DFT (PBEsol) predicts that a (100) film of SrIn2Bi (about 10 Å thick (on the ordered crystal's own axes)) (remark: doubtful) has a density of states N(E) averaged over approximately E_F ± 0.2 eV of 0.495 states/eV per atom.
DFT (PBEsol) predicts that PdPt3 (P6_3/mmc) has a density of states N(E) averaged over approximately E_F ± 0.2 eV of 1.867 states/eV per atom, a G_Hill of 61.76 GPa, a Young's modulus E in the Hill approximation of 171.9 GPa, an elastic modulus C11 of 409.3 GPa, an elastic modulus C12 of 218.6 GPa and an elastic modulus C13 of 188.8 GPa.
hybrid DFT (HSE06) predicts that a (10-10)-oriented surface of pentacopper silicide (Cu5Si) (P-62m) (d_slab = 11.4 Å) has a density of states N(E) averaged over approximately E_F ± 0.2 eV of 0.277 states/eV per atom.
HSE03 gives the (11-20) surface of CoCu5Sn6 (R-3) (7.0 Å film) a density of states N(E) averaged over approximately E_F ± 0.2 eV of 0.477 states/eV per atom.
As measured, Mn3N2 (I4/mmm) has an ordered moment of 3.4 μB (for Mn, 11 K, neutron powder diffraction). HSEsol predicts that eta-trimanganese dinitride (remark: not the ground state) has a density of states N(E) averaged over approximately E_F ± 0.2 eV of 0.255 states/eV per atom, a spin polarization ratio near the Fermi energy of -24.77 % and a highest spin magnetic moment among all atomic sites of 3.671 Bohr magnetons.
HSEsol gives NiS4V2 (C2/m) a density of states N(E) averaged over approximately E_F ± 0.2 eV of 0.364 states/eV per atom.
r2SCAN+SOC gives the (11-20) Au2PtSc4Zn surface (R-3m) (d_slab = 9.4 Å) a density of states N(E) averaged over approximately E_F ± 0.2 eV of 0.793 states/eV per atom.
hybrid DFT (HSE06) gives the (010) surface of Y6BiSe5 (C2/m) (18.4 Å film) a density of states N(E) averaged over approximately E_F ± 0.2 eV of 0.363 states/eV per atom.